Benchmark for NiC2N2H4S4 (P21/c)

Volume
- calculated, rVV10: 14.52 Å³/atom
- calculated, r2SCAN+rVV10: 14.12 Å³/atom
- experiment: 14.81 Å³/atom (100 K, diffraction)
- experiment: 14.79 Å³/atom (diffraction)